Computed values

Formula, Symmetry, System, experimental value, Functional, Remark, Result
NiTeSe, "P3m1, #156", -, -, PET-OMat-S (machine-learned potential), -, V/N 20 Å^3/atom
CsKPb2I6, "P4/mmm, #123", -, -, GGA-PBEsol, -, ρ 4.588 g cm⁻³; avg. NN distance rNN 3.377 Å; a-axis length 6.248 Å; cell parameter along the c axis 12.50 Å; average nearest-neighbor distance at the 12-coordinate K site 4.389 Å
cuprite (Cu2O), -, -, band gap = 2.17 eV (cuprite), HSE06+D3(BJ), -, calculated Eg 1.9 eV
ScPb2AsO6, "P4/mmm, #123", -, -, MACE-MPA-0 (machine-learned potential), without LO-TO splitting, highest Γ-point phonon frequency 678 cm⁻¹
CoFe, "Pm-3m, #221", "+2% uniaxial strain along [111], other dimensions held", "unstrained CoFe (CsCl type (B2), Pm-3m): saturation moment per atom = 2.35 μB (atomically ordered)", rSCAN, -, magnetic moment 2.4 μB/atom
Y3Sc2AlN6, "P3m1, #156", -, -, GGA-PBE, -, V/N 13 Å^3/atom
HfSi5N8, Pm, +3.6% biaxial strain in the (001) plane, -, GGA-PBEsol, -, a-axis length 8.052 Å; b-axis lattice constant 3.093 Å; cell parameter along the c axis 7.735 Å; ρ 4.293 g cm⁻³; avg. NN distance rNN 1.766 Å; shortest N nearest-neighbour distance 1.695 Å
Ga3AlN4, "P-43m, #215", -, -, PET-OMat-S (machine-learned potential), -, V/N 11 Å^3/atom
K2PbZnAs2, "P-6m2, #187", -, -, PET-OMat-S (machine-learned potential), without LO-TO splitting, highest Γ-point phonon frequency 192 cm⁻¹
Pb2SnSeTe2, "Cm, #8", -0.75% biaxial strain in the (100) plane, -, r²SCAN, -, elastic strain energy 0.607 meV per atom; average in-plane stress (σxx + σyy)/2 (tensile > 0) -0.377 GPa
Sn3SiO8, "Cmmm, #65", -, -, GGA-PBEsol, -, ρ 6.456 g cm⁻³; avg. NN distance rNN 1.912 Å; a-axis length 6.526 Å; b-axis lattice constant 6.542 Å; cell parameter along the c axis 6.171 Å
RuH3, R-3c, -, -, GGA-PBE, -, a-axis length 4.360 Å; cell parameter along the c axis 9.445 Å; ρ 6.669 g cm⁻³; avg. NN distance rNN 1.744 Å; shortest Ru nearest-neighbour distance 1.744 Å; first-shell Ru bond distance (max.) 1.744 Å